First-principles data

We ran DFT-PBEsol on Sr2HfFeO6 (space group Fm-3m) (biaxially strained by -0.8% in the (001) plane) and found that its volume is 11.8 Å³/atom.
When CaCdIn10 (space group P6/mmm) is calculated with PET-OMAD-S (machine-learned potential), the volume is 27.9 Å³/atom.
We ran vdW-DF2 on Se (space group Pmma) (biaxially strained by +1.2% in the (100) plane) and found that its volume is 27.1 Å³/atom. In the lab, unstrained Se (P21/c) shows a volume of 30.13 Å³/atom (diffraction).
When In2AlN3 (space group P3m1) is calculated with PET-OMAD-S (machine-learned potential), the volume is 13.8 Å³/atom.
When Li2TaNbO6 (space group Fm-3m) (at 7.5 GPa) is calculated with DFT-PBEsol, the volume is 11.7 Å³/atom.
We ran DFT-PBE on NiPdMn2Co4O8 (space group C2/m) and found that its volume is 10.3 Å³/atom.
When KYS2 (space group R-3m) is calculated with DFT (LDA), the volume is 24.2 Å³/atom. When it is measured, the volume is 25.54 Å³/atom (293 K, diffraction).
When NaLaHf2O6 (space group P4/mmm) is calculated with DFT-PBEsol, the volume is 13.6 Å³/atom.
When AgInSn (space group I4mm) is calculated with MACE-MPA-0 (machine-learned potential), the volume is 24.0 Å³/atom.
When Cd2I3Cl (space group R-3m) (-0.8% biaxial strain in the (0001) plane) is calculated with vdW-DF-cx, the volume is 33.2 Å³/atom.
We ran DFT-r2SCAN on SrAgAs (space group P63/mmc) (under uniaxial strain of +2.4% in the [1-100] direction) and found that its volume is 25.2 Å³/atom. Experimentally, unstrained SrAgAs (P63/mmc) has a volume of 24.55 Å³/atom (diffraction).
We ran PBE+D3(BJ) on Re2SSe3 (space group P-3m1) and found that its volume is 18.4 Å³/atom.
When Pb3Cd3S2Se4 (space group P4mm) (+0.8% biaxial strain in the (110) plane) is calculated with DFT-PBE, the volume is 26.5 Å³/atom.
When AlB2As3 (space group P-6m2) (at 0.5 gigapascals) is calculated with PBE+D3(BJ), the volume is 17.3 Å³/atom.
When HfZrO4 (space group P-4m2) (at 16 GPa) is calculated with CHGNet 0.3.0 (machine-learned potential), the volume is 10.6 Å³/atom.
We ran PET-OMat-S (machine-learned potential) on NbZrV2Si4 (space group Pmm2) and found that its volume is 15.3 Å³/atom.
We ran r²SCAN+rVV10 on Ge2CO2 (space group I-4m2) and found that its volume is 11.8 Å³/atom.
We ran DFT-PBEsol on NbW2Si6 (space group Fmmm) (under uniaxial strain of +2% in the [001] direction) and found that its volume is 13.9 Å³/atom.
We ran SCAN on K2Be2AsSb (space group P-6m2) and found that its volume is 25.1 Å³/atom.
We ran PET-MAD-S 1.6 (machine-learned potential) on InGaPAs (space group P3m1) and found that its volume is 24.3 Å³/atom.
We ran DFT (LDA) on RuCo2PdSi8 (space group P4/mmm) and found that its volume is 13.6 Å³/atom.
We ran DFT-r2SCAN on KNaCoF4 (space group Fmm2) (remark: doubtful: the cell isn't fully relaxed) and found that its volume is 14.2 Å³/atom.
We ran DFT-PBE on Ge3C (space group P-4m2) and found that its volume is 17.6 Å³/atom.
When InAuO (space group Cmme) (biaxially strained by -0.75% in the (001) plane) is calculated with DFT-PBE, the volume is 21.5 Å³/atom.